First-principles data

According to MACE-MPA-0 (machine-learned potential), trigonal Hf₃Mo₂WC₃N₃ in P31m, no. 157 ((0001) biaxial strain, ε = +2%) has a volume of 12 Å³ per atom.

In experiments on unstrained SiH (P-3m1), the volume is 17.15 Å³/atom (diffraction). At the DFT (LDA) level, trigonal SiH in P-3m1, no. 164 ((0001) biaxial strain, ε = -3%) shows a volume of 14 Å³ per atom.